Simulation summary

rock-salt InP (space group Fm-3m) | GFN1-xTB (tight binding) | V/N 20.1 Å³ per atom [observed: InP (F-43m): volume = 25.41 Å³/atom (diffraction)]
SrCaSn4 (space group P2/m) | BEEF-vdW | ΔE_f -0.44 eV atom⁻¹
MgIn2Se4 (space group P-42m, No. 111) | DFT (PBEsol) | calculated lowest direct bandgap 1.059 eV
α-NbPt3, under biaxial strain of +1% in the (001) plane, other dimensions fixed | MS-PBEl | near-Fermi-level density of states (DOS, window half-width ≈ 0.2 eV) 0.610 states/eV per atom
M-type LuTaO4 (space group C2/c, No. 15), (001) in-plane biaxial strain of -0.5% | DFT (PBEsol) | m_h* (harmonic average over directions) 1.777 m_0 | elastic strain energy 0.607 meV atom⁻¹ | ⟨σ_∥⟩ (tension positive) -1.362 GPa
defect chalcopyrite CdAl2Se4 (space group I-4), -0.8% biaxial strain in the (001) plane | DFT-LDA | m_h* (harmonic average over directions) 0.363 m_0 | elastic strain energy 0.477 meV atom⁻¹ | ⟨σ_∥⟩ (tension positive) -0.392 GPa
LaNiAs (space group P63/mmc, No. 194) | HSE06 hybrid DFT | calculated band gap 0.00 eV
V15Fe (space group Cmmm, No. 65), external pressure of 16 GPa | DFT (PBEsol) | V/N 11.9 Å³ per atom
ZrGaNi6 (space group P4/mmm) | HSE06 hybrid DFT | compression modulus 188 GPa
Mg3NbAu4 (space group P4/mmm, No. 123) | r2SCAN meta-GGA | V/N 17.4 Å³ per atom
LiLa2NbO6 (space group P21/c, No. 14), (001) in-plane biaxial strain of -2.4% | r2SCAN meta-GGA | V/N 12.5 Å³ per atom
Cd4SnSe5 (space group R-3m, No. 166), fixed Cd4SnS5 cell | TPSS | near-Fermi-level density of states (DOS, window half-width ≈ 0.2 eV) 0.115 states/eV per atom
MnTaMoIr (space group P-43m) | DFT (PBEsol) | V/N 14.8 Å³ per atom
ordered Si0.3Ge0.7 (space group I-4m2, No. 119) | DFT (PBEsol) | ΔE_f 0.01 eV atom⁻¹
CoRuAl6 (space group R3m, No. 160) | DFT (PBEsol) | crystal density 4.564 g/cm^3 | avg. NN distance r_NN 2.641 angstrom | a-axis length 2.784 angstrom | lattice constant c 52.33 angstrom | average Ru-site bond length (12 nearest neighbors) 2.664 angstrom
AgPAsN (space group I212121, No. 24) | BEEF-vdW (remark: doubtful: it includes the strain energy of another functional's geometry) | ΔE_f 0.15 eV atom⁻¹
BiBr3 (space group R-3) | rVV10 | V/N 35.3 Å³ per atom [observed: BiBr3 (C2/m): volume = 36.37 Å³/atom (diffraction)]
RbAg2TlSe2 (space group P-3m1, No. 164), ordered P-3m1 structure with 25% unlike-atom pairs | HSE06 hybrid DFT | calculated band gap 0.90 eV
RaSrSTe (space group R3m) | HSE06 hybrid DFT | effective mass of electrons 0.40 m_0
V2Mn3CoPb2 (space group R3m, No. 160) | optB88-vdW | V/N 14.1 Å³ per atom
InSb4S7 (space group P-3m1, No. 164) | vdW-DF2 | near-Fermi-level density of states (DOS, window half-width ≈ 0.4 eV) 0.240 states/eV per atom
Cd3Be2SSe4 (space group R3m, No. 160) | DFT (PBEsol) | effective mass of electrons 0.13 m_0
CaPb2O5 (space group P-1) | HSE06 hybrid DFT | calculated lowest direct bandgap 1.678 eV | m_h* (harmonic average over directions) 1.499 m_0 | median ħω of optical transitions 6.239 eV
KInBr3 (space group R-3, No. 148) | SevenNet-l3i5 (machine-learned potential) | V/N 37.6 Å³ per atom